DFT results

## MgAl$_{2}$ intermetallic [Cmcm], at the lattice parameters of InAl$_{2}$
WC results
mean density of states in a window of roughly ±0.2 eV centred on E$_{F}$: 0.407 states/eV per atom

## AlTaO$_{4}$ (aluminum tantalum oxide) [C2/m], +0.75% (001) biaxial strain
DFT (PBE) results
a-axis lattice constant: 12.36 Å
unit-cell edge length b: 3.841 Å
c: 6.490 Å
mass density: 6.159 g/cc
mean NN distance: 1.887 Å
shortest center-to-vertex distance in the O coordination polyhedron: 1.823 Å
experimental value: AlTaO4 (C2/m): a = 12.135, b = 3.776, c = 6.449 Å (database entry for the structure in Z. Anorg. Allg. Chem. 596, on the paper's own axes); unstrained AlTaO4 (alumotantite, Pbcn): density = 7.47 g/cm³

## ZnCdNi4O8 [F-43m], spins ferromagnetic
DFT (PBEsol) results
ΔH$_{f}$: -0.95 eV atom⁻¹

## Sc$_{4}$AlGaN$_{6}$ (scandium aluminum gallium nitride) [C2/m]
DFT (PBE) results
hole eff. mass (directional harmonic avg.): 0.432 m_e

## ZnPbS$_{2}$ (zinc lead sulfide) [P$\bar{6}$m2]
rev-vdW-DF2 results
cell volume per atom: 27.8 Å3/atom

## ordered TaAs$_{1.5}$P$_{0.5}$ [Cm], ε_[001] = +2%, uniaxial
DFT (PBE) results
frequency of the lowest Γ-point optical mode (negative values denote imaginary frequencies): 122.1 1/cm

## BiS$_{2}$ (bismuth sulfide) [C2/m], -2% (001) biaxial strain
PBE+D3 results
cell volume per atom: 24.0 Å3/atom

## ordered Ge$_{0.5}$Sn$_{0.25}$Si$_{0.25}$O$_{2}$ [Pmmm]
DFT (PBEsol) results
remark: without LO-TO splitting
highest-frequency Γ mode without LO–TO splitting: 882 1/cm